At the MACE-MPA-0 (machine-learned potential) level, BaSnO2S (space group P4/mmm) shows a volume per atom of 18.6 Å³ per atom.
At the PET-OMat-S (machine-learned potential) level, A-type Y₂O₃ (space group P3̄m1) shows a volume per atom of 13.7 Å³ per atom. Experimentally, Y2O3 (Ia-3) has a volume of 15.07 Å³/atom (298 K, diffraction).
According to PBE, B20 CoSi (space group P213) has a volume per atom of 10.9 Å³ per atom.
According to PBEsol+D3(BJ), InGaAlP₃ (space group Cm) (under 2 GPa pressure) has a volume per atom of 21.2 Å³ per atom.
According to MACE-MPA-0 (machine-learned potential), Pt₄SiGe₃ (space group Pm) has a volume per atom of 16.4 Å³ per atom.
At the SevenNet-0 (machine-learned potential) level, Li₄HgGeO₄ (space group C2/m) shows a volume per atom of 11.3 Å³ per atom.
According to PET-OMAD-S+D3(BJ) (machine-learned potential), Mo₂S₃Se (space group P3m1) (+3% biaxial strain parallel to (0001)) has a volume per atom of 17.6 Å³ per atom.
At the PBE level, beta-LiGaO₂ (-0.5% biaxial strain parallel to (010)) shows a volume per atom of 11.1 Å³ per atom. In the lab, unstrained LiGaO2 (Pna21) shows a volume of 10.75 Å³/atom (diffraction).